First-principles data

According to HSE, Mg2ZnN2 (I4/mmm) has a calculated band gap of 1.31 eV. At the HSE level, ordered Cd0.25Mg0.75S (R-3m) shows a calculated band gap of 2.88 eV. According to GGA-PBEsol, Ba2ZnO3 (Immm) (in the unit cell of Sr2ZnO3) has a calculated band gap of 0.27 eV. According to HSE, Ta3NbN4O4 (Cm) has a calculated band gap of 3.14 eV. According to RS-DDH, vacancy-ordered double perovskite Rb2SnCl6 (Fm-3m) (-1% uniaxial strain along [001]) has a calculated band gap of 5.46 eV. Measurements on unstrained Rb2SnCl6 (Fm-3m) find an optical gap of 4.42 eV (powder, diffuse reflectance). According to optB88-vdW, ordered CuIn0.5Al0.5Se1.5S0.5 (P1) has a calculated band gap of 0.40 eV. At the HSE level, MgYAl4 (Immm) shows a calculated band gap of 0.00 eV. According to HISS, Zr3Pt2RuZn3 (P-62m) has a calculated band gap of 0.00 eV. At the HSE level, Cs2Na2CdP2 (R-3m) shows a calculated band gap of 1.48 eV. According to GW (G0W0 from r²SCAN), orthorhombic bismuth trisulfide (biaxial ε∥ = +1.5%, (100) plane) has a calculated band gap of 1.87 eV. In experiments on unstrained Bi2S3 (orthorhombic, Pnma), the band gap is 1.25 eV. At the GGA-PBEsol level, Co4N (Pm-3m) (+2.4% biaxial strain in the (001) plane, other dimensions held) shows a calculated band gap of 0.00 eV. At the r²SCAN level, LaTaO4 (Cmc21) (-2.4% biaxial strain in the (010) plane) shows a calculated band gap of 4.08 eV. At the HSE level, MoRuCu (I4mm) (in the unit cell of TaRuCu) shows a calculated band gap of 0.00 eV. According to HISS+SOC, VPt2 (I4/mmm) has a calculated band gap of 0.00 eV. At the HSE level, beta-Al2TiO5 (Cmcm) (-1% uniaxial strain along [001]) shows a calculated band gap of 4.72 eV. According to BEEF-vdW, NiAs-type magnesium telluride (shear strain of +3% between the [1-100] and [11-20] directions) has a calculated band gap of 0.91 eV. Measurements on unstrained MgTe (phase not stated) find a band gap of 3.6 eV. At the r²SCAN+rVV10 level, Ba2SnF6 (Immm) shows a calculated band gap of 4.12 eV. According to HSE, Sr2IBr3 (P-4m2) (on the lattice of Ba2IBr3) has a calculated band gap of 4.40 eV. At the CAM-B3LYP level, Cs5CuSb2 (R-3m) shows a calculated band gap of 3.82 eV. At the HSE level, ordered In0.75Al0.25As0.5Sb0.5 (Pmm2) (uniaxial [010] strain of +2%) shows a calculated band gap of 0.30 eV. At the LDA level, Zr4In2BN (P-3m1) shows a calculated band gap of 0.00 eV. According to r²SCAN, Mg2CuAl (Amm2) has a calculated band gap of 0.00 eV. According to r²SCAN+D3(BJ)-ATM, Sr2PdPtBi2 (Pc) has a calculated band gap of 0.00 eV. At the PBE0 level, ordered In0.4Ga0.6As0.8Sb0.2 (R3m) shows a calculated band gap of 0.50 eV.